Calculated properties

Calculations on ZrTiMn4 in F-43m with PBEsol+SOC yield a D(E) averaged from about 0.4 eV below to about 0.4 eV above EF of 1.257 states/eV per atom, a largest single-site spin moment (m_max) of 0.693 Bohr magnetons and a maximum absolute m_orb over all atomic sites of 0.007 Bohr magnetons.

With r²SCAN+rVV10, we obtain for Nb3Rh in Pm-3n a mean atomic volume of 17 Å³/atom. Measurements on Nb3Rh (Pm-3n) find a volume of 16.73 Å³/atom (diffraction).

Calculations on V2Ru3Ge2 in R3m with DFT-HSE06 yield a calculated band-gap energy of 0.8 eV.

Calculations on Cu2C2N2SeS in Pm ((3,3) superlattice) with PET-OMAD-S (machine-learned potential) yield a mean atomic volume of 18 Å³/atom.

Calculations on BaSrNi2S6 in P-3m1 (2 + 2 superlattice) with PBEsol+DMFT yield a largest screened d-shell local moment in the paramagnetic phase of 0.039 Bohr magnetons and a largest equal-time local magnetic moment of any d shell of 1.102 Bohr magnetons.

With DFT-PBEsol, we obtain for ScAlTe2 in P-6m2 ((2,2) superlattice) a D(E) averaged from about 0.4 eV below to about 0.4 eV above EF of 0.520 states/eV per atom, a G_Hill of 32.09 GPa, a VRH Young's modulus of 77.28 GPa, a Γ-point frequency of the computational cell's topmost phonon branch of 289.9 cm^-1, a νH of 0.204 and a longitudinal wave velocity of the polycrystalline aggregate of 3.993 km s⁻¹.

With PET-OMat-S (machine-learned potential), we obtain for WMoRu2 in P4/mmm a mean atomic volume of 15 Å³/atom.

With HSE06+D3(BJ), we obtain for a 2D sheet of SnHgSe2 (bilayer, parallel stacking, Se over Sn) a calculated direct band gap of 0.367 eV.

With DFT-r2SCAN, we obtain for SnS2 in I-42d a lattice parameter a of 5.897 Å, a cell parameter along the c axis of 9.933 Å, a calculated density of 3.516 g/cm^3, a mean NN distance of 2.409 Å and an average distance between Sn and its 4 nearest neighbours of 2.409 Å. In experiments on SnS2 (hexagonal, P-3m1), the density is 4.5 g/cm³.

With DFT-r2SCAN, we obtain for CsCN in R3m a mean atomic volume of 25 Å³/atom.

With DFT (LDA), we obtain for CdHgSe2 in P-4m2 ((1,1) superlattice) a G_Hill of 15.55 GPa, a VRH Young's modulus of 42.83 GPa, a νH of 0.377, a longitudinal wave velocity of the polycrystalline aggregate of 3.329 km s⁻¹, a S-wave velocity of the polycrystalline material of 1.479 km s⁻¹ and an elastic-constant Debye temperature TD of 164.6 K.

Calculations on Fe2CuCo2NiCd2 in P-4m2 with DFT-PBEsol yield a calculated density of 9.373 g/cm^3, a mean NN distance of 2.556 Å, a lattice parameter a of 3.856 Å, a cell parameter along the c axis of 6.871 Å and an average distance between Cd and its 12 nearest neighbours of 2.631 Å.